monoclinic Au6CaSb2 (space group C2/m) / r²SCAN / nearest neighbours (Au–Au) 2.68 Å / nearest neighbours (Au–Sb) 2.80 Å / nearest neighbours (Ca–Au) 2.88 Å
orthorhombic GaAuMgCa (space group Cmc21) / r²SCAN / quadrupole coupling size (Mg) 4.75 MHz / highest NQR line (Mg) 1.38 MHz / field gradient Vzz (Ga) -2.80 ×10²¹ V/m² / field gradient's asymmetry (Ga) 0.75 / quadrupole coupling size (Ga) 11.6 MHz / highest NQR line (Ga) 6.30 MHz
In2Ga3Bi2 (space group C2/m) / r2SCAN+rVV10 / states at the Fermi level 0.40 per eV per atom
FeRu5Ga4 (space group P4/mmm) / HSE06 / theoretical band gap 0.00 eV
rhombohedral CeLi2KBr6 (space group R3) / HSE06 / sizes of the largest moments within atomic spheres (Ce) 0.99 μB
rhombohedral La8As3NSe4 (space group R-3m) / r2SCAN+rVV10 / colour CIELAB (L*) 54 / colour CIELAB (a*) -9 / colour CIELAB (b*) -7 / colour CIELAB (C*) 11
orthorhombic C5H11NO (space group Fdd2) / HSE06 / theoretical least direct gap 6.17 eV / theoretical band gap with spin-orbit coupling 6.17 eV
orthorhombic lanthanum gallate (LaGaO3) (space group Imma) / r²SCAN / hydrostatic bulk modulus 186 GPa [measured: LaGaO3 (Pnma): bulk modulus = 165 GPa (second-order Birch-Murnaghan fit to published V-P data)]